Calculated properties

Zr5CuPb3 [P6_3/mcm], -0.5% biaxial strain in the (0001) plane by EAM (force field) (remark: doubtful: it relaxed to a cell whose proportions differ from the given one's by over 8%) → V/N 26.1 A^3/atom
MgAgAuSn [F-43m] by revPBE+D3(BJ) → V/N 18.6 A^3/atom
TaTiSi2 [R-3m], -3% biaxial strain in the (0001) plane by PET-OMat-S (machine-learned potential) → V/N 16.5 A^3/atom
NbAs [I4_1md], +1% biaxial strain in the (110) plane by PW91 → V/N 18.0 A^3/atom [lab value: unstrained NbAs (I41md): volume = 17.39 Å³/atom (diffraction)]
Nd22MnOs7 [Fm-3m] by DFT (PBE) → V/N 27.1 A^3/atom
CaPb3 [Pm-3m] by DFT (PBEsol) → V/N 28.7 A^3/atom [lab value: volume = 29.25 Å³/atom (diffraction)]
PtSTe [Cm] by DFT (PBE) → V/N 22.8 A^3/atom
luzonite-type In0.75Ga0.25As [P-43m], +3% biaxial strain in the (001) plane by PBE+D3 → V/N 28.1 A^3/atom
Ga4NPAs2 [R3m] by r2SCAN meta-GGA → V/N 19.2 A^3/atom
PbSi4C2Ge3 [R3m], +2.4% biaxial strain in the (0001) plane by rev-vdW-DF2 → V/N 18.3 A^3/atom
CaAl2HfO6 [Imm2] by DFT (PBEsol) → V/N 9.9 A^3/atom
InAlAsP [Pmm2], -2% uniaxial strain along [100] by DFT (PBE) → V/N 24.6 A^3/atom
RbCuTiN2 [P-4m2] by PET-MAD-S 1.6 (machine-learned potential) → V/N 16.8 A^3/atom
Ge3Si7 [Imm2], -1.5% biaxial strain in the (001) plane by r2SCAN meta-GGA → V/N 20.4 A^3/atom
AgAuMn2As2 [P-4m2] by DFT (PBEsol) → V/N 16.6 A^3/atom
MgAl2ZrO6 [R32] by rigid-ion Morse (force field) → V/N 9.5 A^3/atom
ZrTi2N3 [C2/m], +1.2% biaxial strain in the (010) plane by CHGNet 0.3.0 (machine-learned potential) → V/N 10.6 A^3/atom
CaAl2Ge2 [P-3m1] by DFT (PBE) → V/N 21.9 A^3/atom [lab value: volume = 21.68 Å³/atom (293 K, diffraction)]
SnSi2O6 [C2], +1.5% uniaxial strain along [100] by rigid-ion Morse (force field) → V/N 14.9 A^3/atom
In3GaO6 [R3], -3% biaxial strain in the (0001) plane by DFT (PBEsol) → V/N 11.6 A^3/atom
Si4Ge2CSn [P3m1], P3m1 order with 31% unlike pairs by GFN1-xTB (tight binding) → V/N 20.2 A^3/atom
MgGdP2 [I4_1/amd] by PBE+U → V/N 20.3 A^3/atom
hausmannite (Mn3O4) by PET-OMat-S (machine-learned potential) (remark: not the ground state) → V/N 11.9 A^3/atom [lab value: volume = 11.21 Å³/atom (diffraction)]
AgCu2Al [P3m1] by PW91 → V/N 14.2 A^3/atom